Simulation summary

r²SCANh predicts that the hafnium platinum silicide HfPtSi [Pnma] has a calculated E_gap of 0.00 eV. r²SCAN+rVV10 gives β-silver aluminium oxide (at 8 gigapascals) a calculated E_gap of 1.30 eV. Measurements on AgAlO2 (Pna21) at ambient pressure find a band gap of 2.83 eV. r²SCAN gives LiBiO3 (lithium bismuthate) [R-3c] (constrained to the LiNbO3 lattice) a calculated E_gap of 1.74 eV. Measurements on unstrained LiBiO3 (Pccn) find an optical gap of 1.63 eV (diffuse reflectance). HSE predicts that Sc2O2Se [I4/mmm] (at 10 gigapascals) has a calculated E_gap of 2.03 eV. HSE predicts that the yttrium scandium aluminum nitride YSc2AlN4 [R-3m] has a calculated E_gap of 1.15 eV. GGA-PBEsol gives ordered Sn0.25Ge0.5Si0.25O2 [C2/m] a calculated E_gap of 2.21 eV. revPBE+D3(BJ) gives a sheet of Sb2S3 (+2.4% biaxial strain in its plane) a calculated E_gap of 1.19 eV. HSE06@PBE predicts that NaSnClBr2 [P4/mmm] has a calculated E_gap of 0.92 eV.